Simulation summary

At the PET-OMAD-S (machine-learned potential) level, hexagonal titanium carbide TiC [P6<sub>3</sub>/mmc] (at p = 2 GPa) shows a volume per atom of 10.4 Å3/atom. When TiC (Fm-3m) at ambient pressure is measured, the volume is 10.13 Å³/atom (diffraction).

According to GFN1-xTB (tight binding), B6As5Sb [Cm] (+2% biaxial strain in the (001) plane) has a volume per atom of 14.0 Å3/atom.

At the r2SCAN level, rhombohedral Ga<sub>2</sub>BaGeO<sub>6</sub> [R-3] (R-3-ordered, unlike-pair fraction 33%) shows a volume per atom of 14.4 Å3/atom.

At the r2SCAN level, trigonal barium strontium rhodium oxide Ba<sub>3</sub>SrRh<sub>2</sub>O<sub>9</sub> [P-3m1] shows a volume per atom of 15.6 Å3/atom.

According to PBEsol, hexagonal In<sub>2</sub>CN<sub>2</sub>O<sub>2</sub> [P6<sub>3</sub>/mmc] has a volume per atom of 12.5 Å3/atom.

According to HSE06, monoclinic ordered MgGeP<sub>1.5</sub>As<sub>0.5</sub> [Pm] has a volume per atom of 22.9 Å3/atom.

At the PBEsol level, Fe3B [I-42m] (-1.2% biaxial strain in the (100) plane) shows a volume per atom of 9.1 Å3/atom.

According to MS-PBEl, cubic manganese nitride Mn<sub>4</sub>N [Pm-3m] (remark: doubtful) has a volume per atom of 12.3 Å3/atom. In the lab, Mn4N (Pm-3m) shows a volume of 11.57 Å³/atom (diffraction).

At the r2SCAN level, polar orthorhombic ZrO<sub>2</sub> shows a volume per atom of 11.4 Å3/atom. Experiment gives it a volume of 11.28 Å³/atom (diffraction).

At the PET-OMat-S (machine-learned potential) level, tetragonal Rh-Ga compound Rh<sub>8</sub>Ga [I4/mmm] shows a volume per atom of 14.1 Å3/atom.

According to PET-OMAD-S (machine-learned potential), monoclinic Y-Ag-Cd compound YAgCd [C2/m] has a volume per atom of 22.1 Å3/atom.

At the HISS level, Sc3UCo6Ge2 [P3m1] (+3% biaxial strain in the (0001) plane) shows a volume per atom of 14.2 Å3/atom.